DFT results

CuF$_{6}$Rh (space group Cm, #8) | rVV10 (remark: doubtful) | V/N: 12.4 Å^3/atom
BiK$_{2}$Li (space group Cmcm, #63) | r2SCAN meta-GGA (remark: without LO-TO splitting) | top zone-centre optical mode: 427 cm⁻¹
CoPd$_{3}$ (space group Cmmm, #65) | PET-OMat-S (machine-learned potential) | formation energy per atom: 0.05 eV atom⁻¹
Na$_{2}$O$_{4}$ScTi (space group P2/m, #10) | GGA-PBEsol | magnetic moment: 0.12 μB/atom
BaClSe$_{2}$Y (space group P4/mmm, #123) | r2SCAN meta-GGA | calculated electronic band gap: 1.74 eV
EuIrPb (space group P4/nmm, #129), at 4 gigapascals | GGA-PBEsol | magnetic moment: 2.28 μB/atom
L12 NbCo3 (space group Pm-3m), +1.6% uniaxial strain along [001], other dimensions held | PET-MAD-S 1.6 (machine-learned potential) | E$_{strain}$: 3.394 meV atom⁻¹ | uniaxial stress (+ tensile, − compressive): 5.755 GPa
AlAsGa$_{2}$P$_{2}$ (space group C222$_{1}$, #20) | DFT-LDA | calculated E$_{g}$^dir: 1.373 eV
Au$_{2}$Ta (space group Immm, #71) | vdW-DF-cx | density of states within about 0.2 eV of the Fermi energy: 0.434 states/eV per atom | average band velocity magnitude at E$_{F}$: 4.577 10⁵ m/s
Se$_{5}$Ti (space group Cmcm, #63), (010) in-plane biaxial strain of +1.2% | rev-vdW-DF2 | V/N: 24.7 Å^3/atom
HfMnPt$_{2}$ (space group P4/mmm, #123) | GGA-PBEsol | density of states within about 0.2 eV of the Fermi energy: 0.533 states/eV per atom | average band velocity magnitude at E$_{F}$: 3.976 10⁵ m/s | degree of spin polarisation around E$_{F}$: -84.29 % | Voigt–Reuss–Hill shear modulus: 106.5 GPa | VRH-averaged elastic modulus E: 275.1 GPa | C$_{11}$: 313.2 GPa
BaSe$_{3}$Y$_{2}$ (space group P$\bar{3}$m1, #164), chemically ordered, P$\bar{3}$m1 | SevenNet-0 (machine-learned potential) | Voigt–Reuss–Hill shear modulus: 19.56 GPa | VRH-averaged elastic modulus E: 52.35 GPa | C$_{11}$: 80.24 GPa | C$_{12}$: 39.29 GPa | C$_{13}$: 43.63 GPa | C$_{33}$: 72.15 GPa
PbSn2HgTe4 (space group Cmmm) | r2SCAN meta-GGA | V/N: 31.8 Å^3/atom
Ir$_{8}$Ni$_{3}$ (space group C2/m, #12) | PET-OMat-S (machine-learned potential) | formation energy per atom: 0.00 eV atom⁻¹
AsCd$_{2}$GeP$_{3}$Sn (space group Pm, #6) | OFR2 (remark: doubtful: it includes the strain energy of another functional's geometry) | ΔE relative to the P1 configuration: 77.80 meV atom⁻¹
cadmium(II) oxide (CdO) (space group P6$_{3}$mc, #186), at 8 gigapascals | GGA-PBEsol | V/N: 15.2 Å^3/atom; vs measured: CdO (Fm-3m) at ambient pressure: volume = 12.94 Å³/atom (diffraction)
In4GaAlN3As3 (space group Cm), at 15 GPa | optB88-vdW (remark: doubtful: the cell's symmetry or starting geometry may have kept it from a lower structure) | density of states within about 0.4 eV of the Fermi energy: 0.192 states/eV per atom
AgAuIn$_{2}$Pd$_{2}$ (space group P3m1, #156), (0001) in-plane biaxial strain of +3% | PET-OMat-S (machine-learned potential) | E$_{strain}$: 17.99 meV atom⁻¹ | average in-plane stress (tensile positive): 5.109 GPa
NPV$_{3}$ (space group I4/mcm, #140) | MACE-MPA-0 (machine-learned potential) (remark: doubtful: the cell is unstable against strain in DFT) | C$_{11}$: 365.1 GPa | C$_{12}$: 188.1 GPa | C$_{13}$: 189.7 GPa | C$_{33}$: 448.0 GPa | C$_{44}$: -18.07 GPa
AlNaSe$_{2}$ (space group I$\bar{4}$2d, #122), -1.6% uniaxial deformation along [110] | DD-PBE0 | calculated electronic band gap: 4.28 eV
ε1-copper germanide | GGA-PBEsol | V/N: 12.3 Å^3/atom
SiGe3 (space group I-42d) | GFN1-xTB (tight binding) | V/N: 23.7 Å^3/atom
Ba$_{5}$In (space group P4/mmm, #123) | r2SCAN meta-GGA | V/N: 57.0 Å^3/atom
As$_{2}$O$_{4}$Sr$_{3}$Te$_{2}$ (space group R$\bar{3}$m, #166) | HSE06+D3(BJ) | average electron effective mass: 0.46 m_e